{"formula": "AlBN2", "sg": "R3m", "xc": "PBE+D3", "atomic volume [Å³ per atom]": 8.2}
{"formula": "T2-Al2C2Mg", "case": "at a pressure of 4 GPa", "xc": "PET-OMat-S (machine-learned potential)", "atomic volume [Å³ per atom]": 11.2, "experimental value": "Al2C2Mg (P-3m1) at ambient pressure: volume = 11.49 Å³/atom (298 K, diffraction)"}
{"formula": "MoNTa", "sg": "R3m", "xc": "PET-OMat-S (machine-learned potential)", "atomic volume [Å³ per atom]": 12.8, "experimental value": "MoNTa (P4/nmm): volume = 12.34 Å³/atom (diffraction)"}
{"formula": "CNbRuTa", "sg": "P-6m2", "xc": "DFT (PBEsol)", "atomic volume [Å³ per atom]": 13.5}
{"formula": "H4LiNi3", "sg": "Pm-3m", "xc": "DFT (PBEsol)", "atomic volume [Å³ per atom]": 6.1}
{"formula": "Pd", "sg": "Fm-3m", "case": "at a pressure of 2 GPa", "xc": "r2SCAN meta-GGA", "atomic volume [Å³ per atom]": 14.8, "experimental value": "Pd (Fm-3m) at ambient pressure: volume = 14.75 Å³/atom (diffraction)"}
{"formula": "BGaPSb", "sg": "P3m1", "xc": "AM05", "atomic volume [Å³ per atom]": 19.0}
{"formula": "ordered Cd0.5Zn0.5S", "sg": "P-4m2", "xc": "DFT (PBE)", "atomic volume [Å³ per atom]": 22.9}
{"formula": "alpha-Zr", "sg": "P63/mmc", "case": "-1.2% uniaxial strain along [11-20]", "xc": "PW91", "atomic volume [Å³ per atom]": 23.2, "experimental value": "unstrained Zr (P63/mmc): volume = 23.28 Å³/atom (diffraction)"}
{"formula": "CaCu5-type Cu5Y", "xc": "DFT (PBEsol)", "atomic volume [Å³ per atom]": 14.3, "experimental value": "volume = 14.81 Å³/atom (diffraction)"}
{"formula": "rutile MgF2", "sg": "P42/mnm", "xc": "PET-OMAD-S (machine-learned potential)", "atomic volume [Å³ per atom]": 11.0, "experimental value": "volume = 10.88 Å³/atom (diffraction)"}
{"formula": "BaLi", "sg": "Pm-3m", "xc": "r2SCAN meta-GGA", "atomic volume [Å³ per atom]": 44.3}